Relaxed structures from a DFT study of interstitial Ti in CdS (F-43m)

They can include metastable forms and reference structures, such as a clean host or a free molecule. Learned potentials proposed many of the starting structures, and made any amorphous part.

A periodic cell (Cd27S27Ti, atomic moments summing to 2.8 μB), relaxed in r2SCAN:
55
Lattice="-8.8163 0 8.8163 0 8.8163 8.8163 -8.8163 8.8163 0" pbc="T T T"
Cd -0.048 0.076 0.064
Cd -5.892 5.921 0.128
Cd -2.877 0.075 2.897
Cd -2.97 5.866 2.934
Cd -5.914 8.808 2.934
S -4.424 4.401 4.405
S -7.357 7.326 4.399
S -10.255 10.32 4.407
Cd -8.825 8.803 5.845
Cd -8.791 2.921 5.876
Cd -2.965 2.936 5.85
Cd -11.626 5.905 5.865
Cd -5.88 5.886 5.874
Cd -0.232 5.868 5.893
Cd -2.941 8.816 5.887
Cd -14.638 8.895 5.932
Cd -5.885 11.551 5.872
S -7.34 4.397 7.335
S -4.401 7.332 7.345
S -10.261 7.359 7.357
S -7.387 10.23 7.365
S -13.191 10.308 7.381
S -10.333 13.151 7.38
Cd -5.895 2.938 8.802
Cd -8.81 5.865 8.788
Cd -2.942 5.88 8.815
Cd -11.754 8.805 8.815
Cd -5.856 8.813 8.81
Cd -8.82 11.732 8.835
Cd -11.709 2.948 8.858
S -7.375 7.357 10.246
S -13.186 13.154 10.249
S -10.263 4.431 10.307
S -13.218 7.369 10.312
S -10.273 10.248 10.296
S -16.166 10.319 10.315
S -4.41 10.293 10.274
S -7.352 13.196 10.295
S -10.287 16.147 10.287
Cd -5.857 5.87 11.541
Cd -8.777 3.016 11.793
Cd -8.793 8.814 11.772
Cd -11.727 11.733 11.755
Cd -5.882 11.744 11.763
Cd -8.822 14.681 11.75
S -13.207 16.101 13.078
S -10.327 7.358 13.182
S -13.207 10.235 13.181
S -7.318 10.251 13.245
S -10.263 13.188 13.223
S -16.064 13.336 13.331
Ti -14.557 14.856 14.854
S -13.268 13.127 16.113
S -10.295 10.293 16.156
S -16.329 16.11 16.168

A periodic cell (Cd64S64Ti, charge +3, atomic moments summing to 0.9 μB), relaxed in r2SCAN with forces of up to 0.14 eV/Å left:
129
Lattice="-11.755 0 11.755 0 11.755 11.755 -11.755 11.755 0" pbc="T T T"
Cd -0.142 0.144 0.126
Cd -5.828 5.826 0.054
Cd -8.831 8.834 0.308
Cd -2.946 0.011 2.932
Cd -0.011 2.946 2.935
Cd -5.878 2.962 2.916
Cd -2.957 5.874 2.921
Cd -8.815 5.866 2.983
Cd -11.778 8.828 2.986
Cd -5.863 8.811 2.985
Cd -8.828 11.776 2.988
S -4.415 4.411 4.405
S -7.354 7.351 4.412
S -10.289 10.286 4.412
S -13.231 13.228 4.404
Cd -5.753 0.145 5.734
Cd -0.127 5.763 5.748
Cd -2.942 2.947 5.87
Cd -8.814 2.99 5.862
Cd -11.753 5.89 5.883
Cd -5.885 5.885 5.876
Cd -14.655 8.827 5.863
Cd -8.822 8.82 5.889
Cd -2.986 8.812 5.863
Cd -5.889 11.749 5.883
Cd -11.761 11.758 5.874
Cd -8.828 14.651 5.863
S -7.352 4.417 7.346
S -10.29 7.348 7.344
S -4.419 7.35 7.346
S -13.222 10.286 7.345
S -7.351 10.286 7.344
S -10.29 13.217 7.344
S -16.168 13.227 7.368
S -13.225 16.17 7.367
Cd -8.818 0.286 8.812
Cd -11.773 2.993 8.819
Cd -5.867 2.994 8.809
Cd -14.656 5.871 8.818
Cd -8.819 5.897 8.813
Cd -2.989 5.87 8.809
Cd -17.365 8.838 8.798
Cd -11.745 8.82 8.812
Cd -5.897 8.819 8.814
Cd -0.28 8.824 8.813
Cd -8.822 11.742 8.812
Cd -14.651 11.771 8.808
Cd -2.993 11.772 8.819
Cd -11.773 14.649 8.806
Cd -5.873 14.653 8.817
Cd -8.831 17.366 8.804
S -10.287 4.418 10.281
S -7.349 7.346 10.285
S -13.223 7.351 10.279
S -16.128 10.327 10.319
S -10.29 10.286 10.283
S -4.42 10.285 10.281
S -13.23 13.227 10.298
S -7.355 13.218 10.279
S -19.065 13.269 10.32
S -10.33 16.126 10.314
S -16.162 16.163 10.3
S -13.268 19.068 10.318
Cd -11.758 5.885 11.747
Cd -5.886 5.888 11.746
Cd -8.82 8.819 11.736
Cd -11.752 11.749 11.744
Cd -5.886 11.757 11.748
Cd -8.824 2.991 11.763
Cd -14.657 8.812 11.763
Cd -2.989 8.825 11.763
Cd -17.61 11.786 11.775
Cd -14.695 14.697 11.762
Cd -8.817 14.655 11.76
Cd -2.963 14.717 11.752
Cd -11.784 17.611 11.771
S -13.229 4.41 13.217
S -10.288 7.349 13.213
S -16.182 7.369 13.207
S -13.233 10.302 13.219
S -7.353 10.285 13.214
S -22.02 13.228 13.221
S -16.156 13.235 13.233
S -10.307 13.231 13.218
S -4.415 13.228 13.217
S -19.087 16.161 13.223
S -13.235 16.158 13.231
S -7.377 16.181 13.204
S -16.162 19.087 13.222
S -13.229 22.021 13.22
S -19.061 10.333 13.272
S -10.335 19.063 13.269
Cd -8.826 5.865 14.639
Cd -11.777 8.81 14.639
Cd -5.866 8.826 14.639
Cd -8.814 11.777 14.637
Cd -14.696 11.764 14.693
Cd -17.627 14.697 14.694
Cd -11.765 14.698 14.691
Cd -14.697 17.628 14.693
S -10.337 10.334 16.107
S -7.375 13.237 16.148
S -19.066 19.063 16.111
S -13.235 7.369 16.153
S -16.163 10.302 16.162
S -19.089 13.229 16.163
S -13.238 13.236 16.152
S -22.021 16.167 16.16
S -16.16 16.158 16.154
S -10.306 16.163 16.161
S -13.233 19.089 16.162
S -16.169 22.021 16.159
Cd -8.82 8.828 17.319
Cd -11.786 11.787 17.608
Cd -14.699 14.698 17.624
Cd -17.616 17.612 17.61
S -13.271 10.328 19.062
S -16.168 13.229 19.084
S -10.329 13.27 19.063
S -19.073 16.126 19.062
S -13.233 16.166 19.084
S -16.131 19.069 19.062
S -21.942 19.212 19.182
S -19.215 21.944 19.181
Ti -20.578 20.581 20.571
S -13.238 13.236 22.013
S -16.188 16.183 22.013
S -19.207 19.206 21.956
S -21.941 21.943 21.953

A periodic cell (Cd27S27Ti, charge +2, atomic moments summing to 1.7 μB), relaxed in r2SCAN with forces of up to 0.12 eV/Å left:
55
Lattice="-8.8163 0 8.8163 0 8.8163 8.8163 -8.8163 8.8163 0" pbc="T T T"
Cd -2.924 2.941 0.05
Cd -0.011 2.942 2.935
Cd -2.92 5.866 2.949
Cd -5.881 2.914 2.986
S -4.365 4.361 4.408
S -10.301 10.29 4.394
S -7.285 7.356 4.474
Cd -8.803 2.916 5.89
Cd -5.864 5.652 5.905
Cd -14.685 8.797 5.895
Cd -9.022 8.8 5.893
Ti -5.837 8.814 5.896
Cd -11.754 11.726 5.915
Cd -8.793 14.679 5.924
S -4.425 7.346 7.342
S -7.291 10.206 7.336
S -7.372 4.369 7.398
S -10.301 7.286 7.384
S -13.221 10.256 7.36
S -10.265 13.179 7.367
Cd -11.764 8.8 8.809
Cd -14.674 11.735 8.812
Cd -5.886 14.673 8.818
Cd -8.804 17.591 8.821
Cd -8.816 5.871 8.857
Cd -8.84 11.748 8.886
Cd -11.703 14.622 8.878
Cd -5.86 8.794 9.063
S -10.28 4.401 10.307
S -13.195 7.286 10.273
S -7.356 7.292 10.349
S -10.275 10.215 10.305
S -16.191 10.293 10.269
S -4.364 10.285 10.349
S -13.23 13.188 10.308
S -7.32 13.185 10.309
S -10.267 16.135 10.313
Cd -14.69 8.803 11.545
Cd -11.711 11.749 11.726
Cd -8.796 8.805 11.808
Cd -8.829 14.628 11.752
Cd -14.666 14.676 11.796
Cd -11.751 17.584 11.788
S -10.249 7.288 13.237
S -16.187 13.216 13.218
S -10.282 13.183 13.248
S -13.238 10.225 13.26
S -7.338 10.26 13.261
S -13.216 16.132 13.254
Cd -11.527 8.809 14.721
Cd -14.684 11.941 14.708
Cd -11.757 14.672 14.696
S -10.253 10.296 16.226
S -13.186 13.211 16.209
S -16.148 16.136 16.181

A periodic cell (Cd27S27Ti, charge +2, atomic moments summing to 1.7 μB), relaxed in r2SCAN with forces of up to 0.13 eV/Å left:
55
Lattice="-8.8163 0 8.8163 0 8.8163 8.8163 -8.8163 8.8163 0" pbc="T T T"
Cd -3.21 5.721 3.187
S -7.357 7.326 4.381
S -10.258 10.251 4.368
S -4.522 4.222 4.508
Cd -5.876 5.925 5.849
Cd -11.748 5.879 5.887
Cd -8.807 8.802 5.877
Cd -11.647 11.72 5.866
S -7.203 4.205 7.187
S -13.328 10.347 7.206
S -4.404 7.33 7.33
S -7.35 10.272 7.326
S -10.275 13.216 7.34
S -10.258 7.306 7.503
Cd -8.567 5.621 8.542
Cd -11.945 9.002 8.626
Cd -11.764 2.979 8.799
Cd -2.937 5.872 8.802
Cd -5.897 8.808 8.781
Cd -0.018 8.804 8.802
Cd -8.815 11.733 8.793
Cd -14.669 11.709 8.893
S -7.518 7.308 10.236
S -4.387 10.251 10.239
S -10.293 4.614 10.273
Ti -10.261 7.249 10.25
S -13.084 7.317 10.275
S -10.282 10.12 10.267
S -16.193 10.264 10.284
S -13.218 13.216 10.278
S -7.362 13.214 10.261
S -10.287 16.141 10.259
Cd -5.884 11.721 11.631
Cd -8.823 2.976 11.738
Cd -5.904 5.88 11.726
Cd -14.699 8.81 11.736
Cd -2.925 8.801 11.721
Cd -11.757 11.739 11.739
Cd -8.836 14.691 11.726
Cd -8.63 9.007 11.92
S -10.298 7.326 13.054
S -13.224 10.262 13.19
S -16.169 13.227 13.203
S -10.297 13.217 13.203
S -13.2 16.124 13.183
S -7.218 10.346 13.316
Cd -8.908 11.709 14.648
Cd -8.827 5.874 14.658
Cd -11.77 8.819 14.666
Cd -14.694 11.749 14.659
Cd -14.689 17.497 14.675
S -13.23 13.222 16.141
S -10.313 10.267 16.166
S -16.186 16.128 16.165
Cd -14.688 14.68 17.617

A periodic cell (Cd27S27Ti, charge +4), relaxed in HSE06 with forces of up to 0.19 eV/Å left:
55
Lattice="-8.8163 0 8.8163 0 8.8163 8.8163 -8.8163 8.8163 0" pbc="T T T"
Cd -0.145 0.145 0.141
Cd -2.805 2.804 0.131
Cd -5.886 5.892 0.33
Cd -2.781 0.159 2.781
Cd -0.145 2.794 2.795
Cd -5.869 2.97 2.97
Cd -8.787 5.881 2.974
Cd -2.971 5.865 2.974
Cd -5.887 8.785 2.978
S -4.413 4.403 4.418
S -7.343 7.332 4.418
S -10.277 10.276 4.448
Cd -5.878 0.33 5.881
Cd -8.787 2.973 5.883
Cd -2.968 2.971 5.875
Cd -11.436 5.892 5.878
Cd -5.879 5.878 5.879
Cd -0.329 5.892 5.888
Cd -8.783 8.782 5.875
Cd -2.977 8.785 5.884
Cd -5.885 11.438 5.882
S -7.341 4.404 7.343
S -4.414 7.331 7.344
S -10.253 7.378 7.394
S -7.381 10.248 7.386
S -13.184 10.309 7.392
S -10.312 13.183 7.387
Cd -5.885 2.973 8.79
Cd -8.782 5.865 8.785
Cd -2.974 5.882 8.79
Cd -11.733 8.84 8.841
Cd -5.87 8.781 8.784
Cd -8.83 11.741 8.833
S -10.287 4.437 10.285
S -13.182 7.38 10.323
S -7.39 7.38 10.256
S -16.128 10.274 10.292
S -10.288 10.293 10.289
S -4.444 10.279 10.278
S -13.196 13.187 10.266
S -7.38 13.182 10.317
S -10.282 16.122 10.287
Cd -5.879 5.891 11.442
Cd -8.84 8.843 11.73
Cd -11.745 11.745 11.744
S -10.317 7.382 13.183
S -13.196 10.254 13.196
S -7.387 10.308 13.185
S -10.264 13.186 13.197
S -16.003 13.384 13.397
S -13.389 15.996 13.393
Ti -14.697 14.688 14.707
S -13.388 13.379 16.01
S -16.009 16.004 16.014
S -10.292 10.278 16.124

A periodic cell (Cd27S27Ti, charge +3, net moment 1 μB), relaxed in HSE06:
55
Lattice="-8.8163 0 8.8163 0 8.8163 8.8163 -8.8163 8.8163 0" pbc="T T T"
Cd -0.103 0.104 0.098
Cd -2.864 2.865 0.075
Cd -5.884 5.887 0.266
Cd -2.838 0.109 2.838
Cd -0.083 2.853 2.86
Cd -5.869 2.968 2.957
Cd -8.797 5.885 2.963
Cd -2.96 5.861 2.965
Cd -5.889 8.786 2.962
S -4.412 4.401 4.417
S -7.345 7.332 4.417
S -10.279 10.278 4.439
Cd -5.876 0.291 5.879
Cd -8.801 2.968 5.885
Cd -2.954 2.969 5.875
Cd -11.495 5.89 5.875
Cd -5.879 5.877 5.879
Cd -0.266 5.89 5.885
Cd -8.797 8.786 5.873
Cd -2.963 8.79 5.887
Cd -5.883 11.475 5.882
S -7.342 4.401 7.345
S -4.414 7.334 7.345
S -10.257 7.367 7.39
S -7.38 10.241 7.383
S -13.186 10.315 7.388
S -10.307 13.194 7.384
Cd -5.886 2.968 8.803
Cd -8.793 5.86 8.796
Cd -2.964 5.887 8.797
Cd -11.738 8.832 8.837
Cd -5.869 8.79 8.797
Cd -8.829 11.744 8.831
S -10.285 4.418 10.288
S -13.187 7.367 10.32
S -7.385 7.371 10.258
S -16.14 10.278 10.294
S -10.289 10.288 10.289
S -4.432 10.283 10.28
S -13.197 13.196 10.268
S -7.378 13.192 10.312
S -10.286 16.136 10.29
Cd -5.878 5.891 11.498
Cd -8.836 8.836 11.736
Cd -11.749 11.747 11.746
S -10.314 7.372 13.189
S -13.197 10.244 13.197
S -7.383 10.315 13.189
S -10.266 13.193 13.198
S -16.057 13.314 13.338
S -13.328 16.062 13.334
Ti -14.697 14.695 14.699
S -10.293 10.283 16.139
S -13.333 13.312 16.06
S -16.061 16.064 16.066

A periodic cell (Cd27S27Ti, charge +2, net moment 2 μB), relaxed in HSE06:
55
Lattice="-8.8163 0 8.8163 0 8.8163 8.8163 -8.8163 8.8163 0" pbc="T T T"
Cd -2.9 2.896 0.038
Cd -0.053 0.066 0.06
Cd -5.89 5.888 0.206
Cd -2.886 0.065 2.887
Cd -0.04 2.892 2.901
Cd -5.869 2.961 2.944
Cd -2.951 5.86 2.945
Cd -5.884 8.796 2.95
Cd -8.807 5.89 2.95
S -4.409 4.403 4.409
S -7.343 7.332 4.411
S -10.281 10.278 4.429
Cd -5.879 0.236 5.877
Cd -8.804 2.958 5.888
Cd -2.948 2.96 5.866
Cd -11.547 5.882 5.873
Cd -5.874 5.88 5.878
Cd -0.211 5.883 5.881
Cd -8.808 8.794 5.869
Cd -2.942 8.795 5.889
Cd -5.876 11.527 5.878
S -7.337 4.4 7.346
S -4.401 7.33 7.349
S -10.26 7.356 7.381
S -7.37 10.238 7.376
S -13.191 10.31 7.377
S -10.303 13.192 7.374
Cd -5.88 2.958 8.811
Cd -8.8 5.856 8.807
Cd -2.943 5.887 8.811
Cd -11.742 8.828 8.826
Cd -5.862 8.793 8.809
Cd -8.823 11.738 8.821
S -10.283 4.403 10.287
S -13.195 7.36 10.306
S -7.37 7.356 10.267
S -16.142 10.281 10.293
S -10.283 10.277 10.285
S -4.424 10.28 10.284
S -13.19 13.192 10.272
S -7.376 13.195 10.305
S -10.284 16.153 10.291
Cd -5.866 5.88 11.553
Cd -8.825 8.827 11.74
Cd -11.741 11.738 11.751
S -10.307 7.359 13.191
S -13.192 10.241 13.201
S -7.376 10.311 13.191
S -10.263 13.194 13.201
S -16.116 13.245 13.273
S -13.26 16.128 13.269
Ti -14.696 14.704 14.697
S -10.286 10.281 16.149
S -13.27 13.247 16.12
S -16.128 16.132 16.124

A periodic cell (Cd27S27Ti, charge +1, net moment 3 μB), relaxed in HSE06 with forces of up to 0.11 eV/Å left:
55
Lattice="-8.8163 0 8.8163 0 8.8163 8.8163 -8.8163 8.8163 0" pbc="T T T"
Cd -5.879 2.951 2.94
Cd -2.938 5.878 2.943
Cd -11.756 8.814 2.944
S -4.407 4.401 4.412
S -7.343 7.325 4.396
S -10.285 10.291 4.407
Cd -8.821 8.804 5.806
Cd -2.938 2.95 5.881
Cd -5.876 5.877 5.88
Cd -14.692 8.814 5.879
Cd -11.599 6.052 6.036
Cd -6.043 11.569 6.051
S -7.335 4.375 7.339
S -4.386 7.324 7.347
S -13.229 10.291 7.349
S -10.195 7.403 7.44
S -7.427 10.169 7.435
S -10.282 13.225 7.352
Cd -8.821 0.039 8.815
Cd -8.817 5.776 8.818
Cd -11.83 8.805 8.813
Cd -5.796 8.806 8.822
Cd -8.815 11.805 8.818
Cd -14.672 11.769 8.857
Cd -11.739 14.691 8.852
S -7.439 7.412 10.194
S -10.199 10.169 10.206
S -10.295 4.376 10.3
S -13.24 7.325 10.292
S -16.155 10.293 10.297
S -4.399 10.293 10.291
S -7.348 13.226 10.288
S -10.282 16.183 10.284
S -13.191 13.214 10.398
Cd -6.04 6.058 11.595
Cd -11.583 11.567 11.591
Cd -8.847 14.697 11.741
Cd -14.695 8.834 11.757
Cd -8.811 8.806 11.835
Cd -17.595 11.769 11.78
S -10.286 7.326 13.248
S -7.345 10.293 13.235
S -13.229 10.372 13.222
S -10.394 13.225 13.194
Ti -13.238 13.265 13.213
S -13.223 16.088 13.229
S -16.053 13.215 13.26
Cd -11.76 8.838 14.691
Cd -8.855 11.774 14.673
Cd -17.599 14.691 14.712
S -13.258 13.226 16.058
S -10.298 10.298 16.154
S -16.168 16.184 16.17
Cd -11.779 11.775 17.596
Cd -14.712 14.699 17.606

A periodic cell (Cd27S27Ti, charge +1, net moment 1 μB), relaxed in HSE06:
55
Lattice="-8.8163 0 8.8163 0 8.8163 8.8163 -8.8163 8.8163 0" pbc="T T T"
Cd -0.043 0.057 0.049
Cd -2.898 2.897 0.039
Cd -5.89 5.882 0.193
Cd -2.897 0.058 2.895
Cd -0.036 2.893 2.904
Cd -5.87 2.962 2.942
Cd -8.809 5.894 2.948
Cd -2.95 5.86 2.945
Cd -5.887 8.795 2.943
S -4.412 4.407 4.411
S -7.344 7.335 4.412
S -10.283 10.281 4.424
Cd -5.877 0.228 5.877
Cd -8.804 2.958 5.89
Cd -2.947 2.961 5.866
Cd -11.554 5.878 5.873
Cd -5.875 5.883 5.879
Cd -0.199 5.881 5.88
Cd -8.815 8.795 5.867
Cd -2.94 8.796 5.891
Cd -5.878 11.523 5.877
S -7.337 4.405 7.347
S -4.404 7.334 7.349
S -10.257 7.356 7.383
S -7.376 10.232 7.379
S -13.189 10.318 7.381
S -10.308 13.194 7.378
Cd -5.881 2.96 8.814
Cd -8.8 5.858 8.811
Cd -2.943 5.891 8.813
Cd -11.743 8.828 8.825
Cd -5.863 8.795 8.812
Cd -8.825 11.74 8.82
S -10.281 4.401 10.289
S -13.194 7.359 10.306
S -7.371 7.359 10.267
S -16.146 10.282 10.291
S -10.284 10.277 10.284
S -4.421 10.284 10.284
S -13.187 13.193 10.27
S -7.381 13.195 10.307
S -10.284 16.161 10.29
Cd -5.866 5.879 11.566
Cd -8.826 8.829 11.741
Cd -11.741 11.738 11.75
S -10.31 7.362 13.19
S -13.191 10.234 13.195
S -7.378 10.317 13.19
S -10.257 13.191 13.197
S -16.118 13.24 13.272
S -13.259 16.133 13.272
Ti -14.69 14.69 14.699
S -13.266 13.235 16.121
S -16.125 16.136 16.119
S -10.284 10.282 16.152

A periodic cell (Cd27S27Ti, net moment 2 μB), relaxed in HSE06:
55
Lattice="-8.8163 0 8.8163 0 8.8163 8.8163 -8.8163 8.8163 0" pbc="T T T"
Cd -5.871 2.944 2.948
Cd -2.933 5.875 2.946
S -4.401 4.401 4.417
S -7.338 7.327 4.402
S -10.292 10.285 4.397
Cd -8.815 8.815 5.804
Cd -5.872 5.875 5.885
Cd -11.751 11.757 5.884
Cd -11.592 6.056 6.042
Cd -6.042 11.579 6.048
S -7.338 4.379 7.341
S -4.388 7.33 7.347
S -13.238 10.286 7.342
S -10.287 13.232 7.347
S -10.194 7.428 7.442
S -7.433 10.186 7.438
Cd -8.819 0.021 8.815
Cd -8.823 5.791 8.812
Cd -11.833 8.815 8.819
Cd -5.8 8.818 8.816
Cd -8.813 11.824 8.821
Cd -14.68 11.764 8.852
Cd -11.754 14.688 8.853
S -7.45 7.433 10.184
S -10.198 10.186 10.2
S -10.293 4.379 10.296
S -13.233 7.327 10.297
S -16.157 10.283 10.294
S -4.393 10.29 10.295
S -7.337 13.229 10.298
S -10.28 16.166 10.286
S -13.22 13.223 10.39
Cd -6.058 6.054 11.579
Cd -11.587 11.579 11.593
Cd -14.688 8.834 11.764
Cd -8.819 8.819 11.832
Cd -17.599 11.763 11.771
Cd -8.839 14.693 11.757
Cd -11.762 17.606 11.762
S -10.287 7.33 13.247
S -7.341 10.29 13.242
S -13.229 10.367 13.222
S -16.061 13.222 13.232
Ti -13.234 13.236 13.217
S -10.386 13.233 13.214
S -13.229 16.062 13.222
Cd -11.765 8.843 14.686
Cd -8.854 11.772 14.676
Cd -17.598 14.688 14.697
Cd -14.69 17.607 14.688
S -13.236 13.232 16.066
S -10.291 10.289 16.16
S -16.165 16.166 16.171
Cd -11.774 11.771 17.598
Cd -14.695 14.693 17.612

A periodic cell (Cd27S27Ti, charge +4), relaxed in DD-RSH-CAM:
55
Lattice="-8.8163 0 8.8163 0 8.8163 8.8163 -8.8163 8.8163 0" pbc="T T T"
Cd -0.145 0.145 0.141
Cd -2.805 2.804 0.131
Cd -5.885 5.891 0.334
Cd -2.782 0.157 2.783
Cd -0.144 2.794 2.796
Cd -5.872 2.971 2.971
Cd -8.787 5.878 2.974
Cd -2.972 5.868 2.974
Cd -5.884 8.784 2.977
S -4.412 4.403 4.417
S -7.342 7.331 4.417
S -10.28 10.278 4.454
Cd -5.879 0.334 5.881
Cd -8.787 2.972 5.879
Cd -2.969 2.971 5.878
Cd -11.432 5.891 5.878
Cd -5.878 5.875 5.879
Cd -0.332 5.892 5.887
Cd -8.783 8.781 5.877
Cd -2.977 8.784 5.881
Cd -5.884 11.434 5.881
S -7.341 4.403 7.343
S -4.412 7.331 7.343
S -10.256 7.383 7.398
S -13.181 10.308 7.395
S -7.386 10.25 7.391
S -10.311 13.181 7.389
Cd -5.881 2.972 8.789
Cd -8.782 5.868 8.785
Cd -2.974 5.878 8.789
Cd -11.732 8.842 8.844
Cd -5.873 8.781 8.784
Cd -8.834 11.739 8.837
S -10.287 4.441 10.285
S -13.179 7.384 10.322
S -7.393 7.384 10.258
S -16.122 10.276 10.291
S -10.289 10.292 10.29
S -4.449 10.28 10.28
S -13.193 13.184 10.268
S -7.383 13.179 10.316
S -10.283 16.116 10.286
Cd -5.879 5.89 11.438
Cd -8.842 8.844 11.73
Cd -11.742 11.742 11.741
S -10.316 7.385 13.18
S -13.191 10.255 13.191
S -7.39 10.307 13.182
S -10.265 13.182 13.193
S -16.005 13.383 13.395
S -13.386 15.999 13.392
Ti -14.697 14.691 14.704
S -13.389 13.381 16.01
S -16.009 16.004 16.015
S -10.29 10.279 16.12

A periodic cell (Cd27S27Ti, charge +3, net moment 1 μB), relaxed in DD-RSH-CAM with forces of up to 0.16 eV/Å left:
55
Lattice="-8.8163 0 8.8163 0 8.8163 8.8163 -8.8163 8.8163 0" pbc="T T T"
Cd -0.094 0.095 0.089
Cd -2.873 2.874 0.066
Cd -5.883 5.887 0.274
Cd -2.847 0.1 2.848
Cd -0.074 2.861 2.869
Cd -5.868 2.966 2.955
Cd -8.799 5.886 2.962
Cd -2.959 5.859 2.963
Cd -5.89 8.787 2.961
S -4.411 4.401 4.417
S -7.345 7.332 4.417
S -10.279 10.279 4.435
Cd -5.877 0.297 5.879
Cd -8.802 2.966 5.886
Cd -2.953 2.967 5.874
Cd -11.486 5.89 5.876
Cd -5.879 5.876 5.879
Cd -0.274 5.889 5.885
Cd -8.799 8.787 5.872
Cd -2.962 8.791 5.888
Cd -5.883 11.467 5.882
S -7.343 4.401 7.345
S -4.414 7.335 7.345
S -10.254 7.369 7.392
S -7.383 10.239 7.385
S -13.184 10.318 7.391
S -10.31 13.192 7.386
Cd -5.887 2.966 8.804
Cd -8.794 5.859 8.798
Cd -2.962 5.888 8.799
Cd -11.737 8.833 8.838
Cd -5.868 8.791 8.798
Cd -8.829 11.742 8.832
S -10.285 4.414 10.288
S -13.185 7.37 10.322
S -7.387 7.374 10.255
S -16.144 10.278 10.294
S -10.289 10.289 10.289
S -4.428 10.283 10.28
S -13.195 13.194 10.265
S -7.38 13.19 10.315
S -10.286 16.14 10.29
Cd -5.878 5.891 11.49
Cd -8.837 8.837 11.736
Cd -11.748 11.745 11.746
S -10.317 7.375 13.187
S -13.195 10.242 13.194
S -7.386 10.318 13.187
S -10.264 13.191 13.195
S -16.053 13.319 13.342
S -13.332 16.058 13.337
Ti -14.698 14.696 14.699
S -10.294 10.283 16.143
S -13.337 13.317 16.056
S -16.057 16.061 16.062

A periodic cell (Cd27S27Ti, charge +2, net moment 2 μB), relaxed in DD-RSH-CAM:
55
Lattice="-8.8163 0 8.8163 0 8.8163 8.8163 -8.8163 8.8163 0" pbc="T T T"
Cd -2.903 2.899 0.036
Cd -0.049 0.062 0.056
Cd -5.89 5.887 0.216
Cd -2.89 0.061 2.891
Cd -0.037 2.895 2.904
Cd -5.868 2.96 2.943
Cd -8.808 5.89 2.95
Cd -2.95 5.859 2.944
Cd -5.885 8.797 2.949
S -4.409 4.403 4.409
S -7.343 7.333 4.411
S -10.281 10.279 4.426
Cd -5.879 0.24 5.877
Cd -8.805 2.956 5.889
Cd -2.947 2.958 5.865
Cd -11.539 5.882 5.873
Cd -5.874 5.88 5.878
Cd -0.219 5.882 5.881
Cd -8.809 8.794 5.869
Cd -2.942 8.796 5.89
Cd -5.876 11.525 5.878
S -7.337 4.4 7.346
S -4.401 7.331 7.349
S -10.258 7.359 7.383
S -7.371 10.237 7.377
S -13.19 10.312 7.379
S -10.306 13.19 7.377
Cd -5.88 2.957 8.812
Cd -8.801 5.855 8.808
Cd -2.942 5.887 8.812
Cd -11.741 8.829 8.827
Cd -5.862 8.793 8.809
Cd -8.823 11.736 8.822
S -10.283 4.401 10.287
S -13.192 7.363 10.308
S -7.373 7.359 10.264
S -16.144 10.282 10.293
S -10.283 10.278 10.285
S -4.422 10.281 10.283
S -13.187 13.19 10.27
S -7.379 13.192 10.307
S -10.284 16.156 10.291
Cd -5.866 5.879 11.544
Cd -8.826 8.828 11.739
Cd -11.74 11.736 11.75
S -10.309 7.362 13.188
S -13.192 10.24 13.2
S -7.378 10.313 13.19
S -10.26 13.192 13.198
S -16.118 13.248 13.271
S -13.259 16.126 13.267
Ti -14.696 14.702 14.697
S -13.268 13.251 16.124
S -16.128 16.129 16.125
S -10.286 10.281 16.151

A periodic cell (Cd27S27Ti, charge +1, net moment 3 μB), relaxed in DD-RSH-CAM:
55
Lattice="-8.8163 0 8.8163 0 8.8163 8.8163 -8.8163 8.8163 0" pbc="T T T"
Cd -5.879 2.95 2.94
Cd -2.938 5.878 2.943
Cd -11.758 8.812 2.946
S -4.407 4.402 4.412
S -7.343 7.325 4.395
S -10.285 10.291 4.406
Cd -8.821 8.804 5.808
Cd -2.937 2.949 5.881
Cd -5.876 5.877 5.88
Cd -14.69 8.813 5.877
Cd -11.599 6.05 6.035
Cd -6.042 11.574 6.048
S -7.335 4.376 7.339
S -4.386 7.325 7.347
S -13.23 10.291 7.349
S -10.194 7.406 7.442
S -7.427 10.169 7.435
S -10.282 13.227 7.352
Cd -8.821 0.039 8.815
Cd -8.816 5.777 8.818
Cd -11.828 8.804 8.814
Cd -5.798 8.806 8.822
Cd -8.815 11.803 8.818
Cd -14.673 11.769 8.856
Cd -11.742 14.69 8.853
S -7.439 7.413 10.193
S -10.199 10.17 10.205
S -10.295 4.377 10.3
S -13.24 7.326 10.292
S -16.154 10.293 10.298
S -4.399 10.293 10.291
S -7.349 13.228 10.287
S -10.282 16.183 10.284
S -13.196 13.215 10.394
Cd -6.038 6.053 11.597
Cd -11.586 11.572 11.593
Cd -8.849 14.696 11.744
Cd -14.693 8.834 11.76
Cd -8.811 8.806 11.834
Cd -17.596 11.769 11.779
S -10.286 7.326 13.248
S -7.345 10.293 13.236
S -13.228 10.373 13.223
S -10.393 13.225 13.201
Ti -13.238 13.258 13.213
S -13.223 16.084 13.229
S -16.056 13.216 13.254
Cd -11.761 8.838 14.689
Cd -8.855 11.775 14.673
Cd -17.598 14.69 14.709
S -13.251 13.227 16.058
S -10.299 10.298 16.153
S -16.168 16.184 16.169
Cd -11.778 11.776 17.597
Cd -14.709 14.696 17.604
